First-principles data

Q: What does DFT (PBE) give for barium titanium oxide (space group No. 221) (in the unit cell of PbTiO$_3$)?
A: The computed energy gap is 1.90 eV.
Experimentally, unstrained BaTiO3 (Pm-3m) has a band gap of 3.41 eV (thermal gap from high-temperature equilibrium conductivity (above 600 C), conductivity minimum vs PO2).

Q: What does r2SCAN+rVV10 give for ordered In$_{0.1}$Ga$_{0.1}$Al$_{0.8}$As (space group No. 8)?
A: The computed energy gap is 1.68 eV.

Q: What does HSE06@PBE give for ordered Cd$_{0.5}$Hg$_{0.5}$S (space group No. 156) (biaxial ε$_∥$ = -3.6%, (10$\bar{1}$0) plane)?
A: The computed energy gap is 1.09 eV.

Q: What does PBE+D3 give for ordered TlGaSe$_{1.5}$Te$_{0.5}$ (space group No. 156)?
A: The computed energy gap is 0.00 eV.

Task: estimate the r2SCANh result for Rb2SrSnBr6 (space group P21/c).
Answer: computed energy gap 2.48 eV

Q: What does LAK give for CaAgPO4 (space group Cmcm)?
A: The computed energy gap is 2.68 eV.

Task: estimate the DFT (r2SCAN) result for a nanosheet of tungsten diselenide (both in-plane lattice constants changed by -1.2%) (remark: doubtful: so small a gap may close between the k-points).
Answer: computed energy gap 0.03 eV

Q: What does DFT (PBE) give for ordered W$_{0.75}$Mo$_{0.25}$O$_3$ (space group No. 107) (at 3 GPa)?
A: The computed energy gap is 0.44 eV.

Task: estimate the DFT (PBE) result for silver chromium diselenide (space group No. 160) (biaxial ε$_∥$ = +0.5%, (0001) plane).
Answer: computed energy gap 0.36 eV
When unstrained AgCrSe2 (ordered layered phase, R3m) is measured, the band gap is 0.5 eV (single crystal, optical conductivity from reflectivity).

Q: What does DFT (PBE) give for ordered Na$_{0.5}$Li$_{0.5}$TaO$_2$ (space group No. 164)?
A: The computed energy gap is 1.61 eV.

Task: estimate the HSE06+D3(BJ)-ATM result for orthorhombic tridymite (silicon dioxide) (space group No. 20) (uniaxially strained by +1.5% along [010]).
Answer: computed energy gap 7.34 eV
In the lab, unstrained SiO2 (phase not stated) shows a band gap of 8.95 eV.

Q: What does DFT (PBEsol) give for ordered Cd$_{0.5}$Zn$_{0.5}$WO$_4$ (space group No. 3) (+1.5% [001]/[010] shear strain)?
A: The computed energy gap is 2.88 eV.